Computed values

## Pb2HfZrO6 (P4mm)
rSCAN results
computed smallest valence-to-conduction band gap at the same k-point: 2.914 eV

## RhCu2 (I4/mmm)
rSCAN results
average DOS within approximately ±0.2 eV of the Fermi level: 0.810 states/eV per atom
mean magnitude of the group velocity on the Fermi surface: 4.067 10⁵ m/s
spin polarization near the Fermi level: -40.06 %

## MgZnO2 (P4/mmm), +1.5% biaxial strain in the (001) plane, other dimensions held
GW (G₀W₀@PBE) results
computed smallest valence-to-conduction band gap at the same k-point: 4.259 eV
experimental value: MgZnO2 (alloy, P63mc): band gap 4.5 eV (film)

## VCo2Ge (Fm-3m), at 8 GPa
DFT (PBEsol) results
net spin moment: 0.65 μ_B/atom

## CNH6F, two-dimensional structure
DFT (PBE) results
remark: doubtful
ionization potential (IP): 7.64 eV

## RbKAs2F12 (P-1)
PET-MAD-S 1.6 (machine-learned potential) results
isotropic shear modulus μ (Hill approximation): 11.25 GPa
E_VRH: 28.46 GPa
Hill-averaged Poisson ratio: 0.265
longitudinal acoustic velocity (polycrystalline average): 3.114 km s⁻¹
transverse acoustic velocity v_T in polycrystalline form: 1.761 km s⁻¹
elastic-constant Debye temperature T_D: 239.8 K

## SnSiC2 (R3m)
DFT (PBEsol) results
wavenumber of the lowest-lying optical phonon at the Brillouin zone centre (negative if imaginary): 167.3 cm^-1

## SnPt2S2Te3Se, two-dimensional structure, -1.2% uniaxial strain along a shortest lattice vector
PET-MAD-S 1.6 (machine-learned potential) results
strain energy per atom: 1.187 meV/atom
uniaxial membrane stress (negative in compression): -0.754 N/m